We ran TASK on LiYSSe (R3m, rhombohedral) and found that its hole effective mass (harmonic mean over directions) is 0.991 m_0.
When SnGe12Si3 (P3m1) (+3% biaxial strain in the (0001) plane, other dimensions held) is calculated with HISS, the calculated energy band gap is 0.29 eV.
When wurtzite aluminium nitride (P63mc, hexagonal) (+1% uniaxial strain along [0001]) is calculated with MEAM (force field) (remark: without LO-TO splitting), the top zone-centre optical mode is 800 1/cm. Experiment gives AlN (F-43m) a highest zone-centre phonon of 646 cm⁻¹ (film, infrared spectroscopic ellipsometry).
When NaTlS2 (R-3m, rhombohedral) is calculated with BEEF-vdW, the mean atomic volume is 23.1 A^3/atom.
We ran HISS on La2FeAlO6 (I4/m) (remark: not the ground state; doubtful) and found that its CBM effective mass is 2.14 m_0.
When Sr2AgP (R-3m, rhombohedral) is calculated with HSE, the unit-cell edge length a is 4.506 Å, the unit-cell edge length c is 23.12 Å, the crystal density is 3.849 g/cc and the nearest-neighbor distance averaged over all atoms is 3.135 Å.
When SrPdZn4 (F-43m) is calculated with WC, the formation enthalpy is -0.35 eV/atom.
When In3GaAsSb3 (R3m, rhombohedral) is calculated with DFT-LDA, the second-order elastic constant C44 is 22.71 GPa, the ν_H is 0.289, the empirical-model Hv is 3.758 GPa, the polycrystalline P-wave velocity is 3.814 km s⁻¹, the v_t (polycrystal) is 2.076 km s⁻¹ and the Debye temperature Θ_D from the average sound velocity is 220.2 K.
When ZrIr2Ga (I4/mmm, tetragonal) is calculated with GGA-PBEsol, the mean atomic volume is 15.5 A^3/atom.
When HfSnPtSe6 (R3) (-1.2% biaxial strain in the (0001) plane) is calculated with rVV10 (remark: without LO-TO splitting), the top zone-centre optical mode is 213 1/cm.
We ran GGA-PBEsol on Ruddlesden-Popper Ba2ZrO4 (at 6 GPa) and found that its static dielectric constant is 35.1.
When TaNbCN (Imm2) is calculated with MACE-MPA-0 (machine-learned potential), the formation enthalpy is -0.63 eV/atom.
We ran HSE on CsCl3 (R-3m, rhombohedral) and found that its CBM effective mass is 0.99 m_0.
When MgZnO2 (P4/mmm) (+3% uniaxial strain along [110]) is calculated with HSE, the calculated energy band gap is 3.15 eV. Experimentally, Mg0.5Zn0.5O (alloy) has a band gap of 4.5 eV (film, metastable solid solution).
We ran HSE12s+SOC on W2TiSi2C5 (R3m, rhombohedral) (+3% uniaxial strain along [0001], other dimensions held) and found that its calculated energy band gap is 0.00 eV.
When TiSnSe2Te2 (C2/m, monoclinic) (on the lattice of HfSnSe2Te2) is calculated with MS0, the calculated energy band gap is 0.00 eV.
We ran r²SCAN on ZrMo2Si6 (C222, orthorhombic) (remark: doubtful) and found that its electron-phonon coupling parameter is 0.183 and its mean free path l_e of conduction electrons at 300 K is 10.38 nm.
When NiCo2Ga3 (P4/mmm) is calculated with GGA-PBEsol, the calculated energy band gap is 0.00 eV.
When MnAl (manganese aluminum) (P4/mmm, tetragonal) (at 10 GPa) is calculated with r²SCAN, the calculated energy band gap is 0.00 eV.
We ran GGA-PBEsol on Sr2RuZnO6 (I4/m, tetragonal) and found that its second-order elastic constant C44 is -13.40 GPa and its largest single-site spin moment (m_max) is 1.058 μ_B.
We ran DFT-LDA on Fe (elemental iron) (Fm-3m, cubic) (remark: doubtful) and found that its average DOS within approximately ±0.4 eV of the Fermi level is 1.589 states/eV per atom, its isotropic shear modulus μ (Hill approximation) is 198.8 GPa, its Young's modulus (Voigt–Reuss–Hill average) is 500.1 GPa, its second-order elastic constant C11 is 506.1 GPa, its second-order elastic constant C12 is 263.4 GPa and its second-order elastic constant C44 is 276.8 GPa. Measurements on Fe (Im-3m) find a Young's modulus of 207 GPa (ingot iron). Measurements on Fe (bcc, Im-3m) find a shear modulus of 81.6 GPa.
When B7PSb6 (I-4m2, tetragonal) is calculated with r²SCAN+SOC, the mean atomic volume is 17.1 A^3/atom.
We ran SCAN+rVV10 on Cs2AsBr5 (I4mm, tetragonal) and found that its formation enthalpy is -1.49 eV/atom.
When ReRu2 (P63/mmc) is calculated with GGA-PBEsol, the electron-phonon resistivity at 300 K is 8.7 micro-ohm cm.
We ran r²SCAN on La2PdZnAs2O2 (P-4m2, tetragonal) (+1.6% uniaxial strain along [100]) and found that its unit-cell edge length c is 8.811 Å, its crystal density is 6.941 g/cc, its nearest-neighbor distance averaged over all atoms is 2.455 Å, its min. As–1NN distance is 2.528 Å and its distance from arsenic to the furthest atom in its first coordination sphere is 2.546 Å.
We ran HSE on Mg2SnGeP4 (I-4, tetragonal) and found that its calculated energy band gap is 2.29 eV.
When InGa3P2As2 (P3m1, trigonal) is calculated with GFN1-xTB (tight binding) (remark: without LO-TO splitting), the top zone-centre optical mode is 352 1/cm.
When Cr2InB2 (Cmmm, orthorhombic) is calculated with PET-OMat-S (machine-learned potential), the Debye temperature Θ_D from the average sound velocity is 506.0 K.
We ran DFT-LDA on SnSiO4 (Cmmm) (+3% shear strain between [001] and [010]) and found that its calculated energy band gap is 2.15 eV.
We ran MACE-MPA-0 (machine-learned potential) on In3AlP2Sb2 (P3m1, trigonal) and found that its lowest zone-center optical phonon frequency (negative if imaginary) is 32.55 1/cm.
When In7Pb2 (P-31m) is calculated with r²SCAN, the mean atomic volume is 27.5 A^3/atom.
We ran PET-MAD-S 1.6 (machine-learned potential) on Ba3Zn2P4 (C2/m, monoclinic) and found that its formation enthalpy is -1.05 eV/atom.